[HSEsol] CdCs2Ge3Se8 (P2_12_12_1): cell length a = 7.716 Å, b = 12.997 Å, c = 17.716 Å; vs lab value: a = 7.705, b = 12.682, c = 17.821 Å (293 K, diffraction, on the paper's own axes)
[r²SCAN-L] layered monoclinic GeS2: mean atomic volume = 27.7 Å³ per atom; vs lab value: volume = 25.78 Å³/atom (diffraction)
[r²SCAN0] D022 Al3Ti: cell length a = 3.798 Å, c = 8.573 Å; vs lab value: a = 3.854, c = 8.584 Å (DO22, powder diffraction)
[PBE0] NiWO4 (P2/c) (remark: of the electrons alone, at long wavelengths): refractive index (RI) = 2.20, birefringence = 0.122
[r²SCAN] chalcostibite CuS2Sb: E_form = -0.32 eV/atom; vs lab value: formation enthalpy = -126.9 kJ/mol (powder, 298 K, EMF with a Cu+ solid electrolyte)
[MS2] PtSe2 (P-3m1): E_form = -0.38 eV/atom
[HSE06] CaO5SiTi (C2/c): cell length a = 6.596 Å, b = 8.679 Å, c = 7.043 Å, angle between the a and c axes = 114.01 degrees
[LDA] fluorite-type BaF2: static εr = 7.7; vs lab value: static permittivity = 7.33 (fluorite, single crystal, at 1 MHz)
[rVV10] PYb (Fm-3m): bulk modulus B0 = 69 GPa; vs lab value: bulk modulus = 104 GPa (295 K, synchrotron powder X-ray diffraction under pressure)
[r²SCAN] hexagonal B2Re: elastic stiffness c66 = 258 GPa; vs lab value: C66 = 241 GPa (hexagonal B2Re type, 295 K, resonant ultrasound spectroscopy)
[B3LYP] monazite-type CeO4P: elastic stiffness c33 = 157 GPa, elastic stiffness c44 = 50.0 GPa, elastic stiffness c66 = 46.0 GPa
[rev-vdW-DF2] cubic Rb2S: E_form = -1.09 eV/atom; vs lab value: formation enthalpy = -1.25 eV/atom (298 K)
[r²SCAN+rVV10] zincochromite (Cr2O4Zn) (remark: with HSE06's ε∞): frequency of the highest optical mode at Γ with LO–TO splitting = 723 cm⁻¹
[PBE+U] CoO2Pd delafossite: cell length a = 2.866 Å, c = 17.835 Å; vs lab value: a = 2.83, c = 17.73 Å (3R delafossite, 300 K)
[r²SCAN] CsNO3 (P31): cohesive energy = 3.87 eV/atom
[HSE06+D3] SrHfO3 (Pnma): computed Eg (direct) = 5.90 eV; vs lab value: SrHfO3 (Pnma): band gap = 6.1 eV (film, spectroscopic ellipsometry)